Computed values

1. Dy6Ni16Si7 in Fm-3m: r2SCAN enthalpy of formation -0.50 eV/atom
2. Ce7N8Te2 in C2/m, no. 12, (0 0 1) facet: r²SCAN+rVV10 surface energy 0.98 J/m^2
3. SnPbF8 in I-4, no. 82, (1 0 1) facet: band alignment in G0W0 (on r²SCAN's bands) ionization energy (G0W0) 13.18 eV, G0W0 electron affinity of the most stable surface 7.74 eV
4. WS2 grown at 1100 °C with anion share 0.7, incorporating 27% WSe2 and 10^20.7 niobium atoms per cm³: VASP (PBEsol with hybrid band edges) log10 of the p-type carrier density in 1/cm³ 20.70, log₁₀ of the solubility C_sol in cm⁻³ 20.56, dopant supersaturation 0.0928 eV
5. CoNaS2 in P-3m1, no. 164: PBE V/N 16.4 Å^3/atom
6. SnMgI4 in C2/m, no. 12, (1 0 0) facet: DD-RSH-CAM, with the vacuum from r²SCAN+rVV10 ionisation energy of the most stable surface (DD-RSH-CAM) 5.79 eV, depth of the DD-RSH-CAM conduction band minimum below the vacuum level 2.82 eV
7. rhombohedral YOCl: PBEsol, at the ground state's structure predicted Ce³⁺ 5d level position below the host CBM 0.59 eV
8. BiAuRa in P6_3/mmc, no. 194, (10-12) facet: r²SCAN+rVV10 E_vac − E_F 3.34 eV
9. CsRb2BiV2O8 in P-3m1: HSE06 theoretical minimum direct band gap 4.68 eV
10. BaAsS3 in C2/m, no. 12: HSE06 theoretical bandgap energy 2.08 eV
11. AcOF in R-3m: r²SCAN+rVV10 magnetization M 0.00 μB per atom
12. GaCd2BiO6 in R3, no. 146, gap: HSE06, wavelength: 589, thickness: 500: r²SCAN with independent particles and HSE06's gap, where absorption reaches 1 per μm (remark: 0.32 eV above the gap) absorption onset (α = 1 μm⁻¹) 2.22 eV
13. Os3Pt layer on the (0001) face of osmium held at 300 °C and 100 Pa: our DFT code (PBE) (remark: counted from water less hydrogen) energy of O(ads) -0.23 eV
14. Ce2Hf4W9Re3 in P-3m1, (0001) surface, another cut: PBE surface energy 2.04 J/m^2
15. AlYO3 in Pnma, no. 62: DD-r²SCANH with spin-orbit coupling theoretical bandgap energy 8.63 eV
16. SbO5P in C2/c, no. 15: r²SCAN+rVV10 magnetization M 0.00 μB per atom
17. Si: silicon with 1 As and 2 Ga added, and 1 Si removed, structure dbc25b: our DFT code (PBEsol) energy relative to the initial configuration -0.45 eV
18. F/Ge(111) at −2% strain: our DFT code (LDA) E_graft -0.0983 eV per site, ionization energy I 7.03 eV, surface electron affinity 7.03 eV
19. marcasite-type RuAs2: r²SCAN+rVV10 V/N 16.7 Å^3/atom; vs measured: volume = 16.61 Å³/atom (diffraction)
20. tetragonal InTe in I4/mcm: r²SCAN+rVV10 crystal density 6.28 g/cm³, cohesive energy (E_coh) 2.95 eV/atom, total density of states (TDOS) at E_F 0.02 per eV per atom; vs measured: density = 6.29 g/cm³ (298 K)
21. Cu3Au-type Ti3Sn at Sn richness 1: our DFT code (PBE, five facets) area fraction of the dominant facets 63.7 %, average work function Φ_avg 4.18 eV, mean surface stress τ 0.750 N/m
22. PtBa2Na in P3m1, no. 156: r²SCAN+rVV10 V/N 46.9 Å^3/atom
23. HgNd8S9F8 in I4/mmm, no. 139: r2SCAN V/N 18.4 Å^3/atom
24. Li2Pt in P6/mmm: PBE crystal density 8.49 g/cm³, signed distance to the hull of all other phases (positive above) -59 meV per atom, cohesive energy (E_coh) 3.46 eV/atom, total density of states (TDOS) at E_F 0.24 per eV per atom
25. TlAs2O6 in P-31m, no. 162: HSE06 theoretical minimum direct band gap 2.58 eV
26. Mg2KCsF6 in P4/mmm, no. 123: HSE06 theoretical minimum direct band gap 9.28 eV
27. Y2MoTe3O12 in Pnma: r²SCAN+D4 enthalpy of formation -2.24 eV/atom
28. HF in the presence of formic acid at 3000 Pa and 250 °C: B3LYP-D3(BJ) (remark: the pressure is the additive's, beside 1,000 Pa of HF) nitride-surface TS energy for the helper-assisted pathway -0.34 eV, energy of the additive-mediated transition state on the oxide surface 0.23 eV
29. LaAl3C3 in Pm-3n: r²SCAN, with faces that a learned potential relaxed and DFT didn't E_form of a 5 nm particle from MLFF-relaxed slabs not re-relaxed in DFT -0.038 eV/atom
30. Pb2BF7 in Cm, no. 8, (0 1 0) facet: r²SCAN+rVV10 semilocal IP 8.32 eV, CBM depth below vacuum (semi-local functional) 2.52 eV
31. B2 AuZn in Pm-3m, (211) surface: r2SCAN surface energy 0.91 J/m^2
32. ⅓ H + ⅓ NC + ⅓ OH on the C face of 3C-SiC(111): VASP (PBE) (remark: counted from the hydrogen-terminated face) additional surface stress -0.482 N/m